First-principles data

According to DFT (PBEsol), a neutral Cu-on-W antisite in CuW [No. 123] (32-atom simulation cell, -3% equibiaxial strain parallel to (001)) has a density of states within about 0.4 eV of the Fermi level of 0.612 states/eV per atom.

According to PET-OMAD-S (machine-learned potential), the (11-20) surface of InGaPSb [P3m1] (4.2 Å film) has a surface energy of 0.33 J/m2.

According to r2SCAN+rVV10, a sheet of Ge2Sb4SeTe7 [Cm] (2 layers) (remark: doubtful) has a work function of 4.26 eV.

According to MACE-MPA-0 (machine-learned potential), the yttrium orthoaluminate(11-20) surface [No. 167] (5.3 Å thick) has a surface energy of 1.03 J/m2.

According to DFT (LDA), a La-on-Th substitution in Al2Au2Th [No. 129] (doped with 25% lanthanum) (remark: doubtful) has a density of states within about 0.4 eV of the Fermi level of 0.447 states/eV per atom.

According to DFT (LDA), a 2D form of ordered Hf0.75Zr0.25SSe [No. 156] (1-layer-thick film) has an electron affinity of 5.41 eV.

At the DFT (r2SCAN) level, the (10-10) surface of WMo2 [P-3m1] (15.3 Å film) (remark: doubtful: it includes the strain energy of another functional's geometry) shows a surface energy of 3.23 J/m2.

According to PET-OMat-S (machine-learned potential), a neutral Zn vacancy (site 2 of 4) in 8H-zinc sulfide (in the sulfur-rich limit, using a cell of 48 atoms) has a formation energy of 2.13 eV.

At the DFT (r2SCAN) level, the (010) surface of Pb2SnS2Se [Cm] (6.4 Å film) (remark: doubtful: it includes the strain energy of another functional's geometry) shows a surface energy of 0.43 J/m2.

At the DFT (PBE) level, a (10-10)-cut slab of Sc2InN3 (approximately 11 Å thick, {211} in cubic notation, with arsenic replacing the outermost nitrogen) shows a density of states within about 0.2 eV of the Fermi level of 0.258 states/eV per atom.

According to MACE-MPA-0 (machine-learned potential), Sr6MgCdIr2O12 [R32] has a bulk modulus of 104 GPa.

According to DFT (r2SCAN), SnPb2STe2 [No. 8] has a density of 7.084 g/cm³, a mean distance to the nearest neighbour of 2.945 Å, a lattice constant a of 23.27 Å, a lattice constant b of 4.442 Å, a lattice constant c of 7.895 Å and a β of the conventional cell of 109.5 °.

At the DFT (PBEsol) level, cubic germanium telluride [No. 225] shows a shear modulus (Hill average) of 48.00 GPa, a Young's modulus (Hill average) of 112.8 GPa, an elastic constant C11 of 181.5 GPa, an elastic constant C12 of -3.76 GPa and an elastic constant C44 of 29.90 GPa. When GeTe (R3m) is measured, the shear modulus is 23.4 GPa (ultrasonic pulse-echo time of flight) and the Young's modulus is 50.9 GPa (resonant ultrasound spectroscopy at room temperature).

At the DFT (LDA) level, the wurtzite cadmium sulfide(10-10) surface (14.6 Å thick) shows a surface energy of 0.53 J/m2.

At the DFT (PBEsol) level, hexagonal close-packed yttrium shows a lattice constant a of 3.596 Å, a lattice constant c of 5.594 Å, a density of 4.714 g/cm³, a mean distance to the nearest neighbour of 3.483 Å and a shortest distance between two atoms of 3.483 Å. When Y (P63/mmc) is measured, a = 3.67 Å (hcp, 99.5% pure) and the density is 4.47 g/cm³.

At the HSE06@PBE level, ordered Cd0.25Hg0.25Zn0.5Se [No. 6] shows a calculated band gap of 1.13 eV.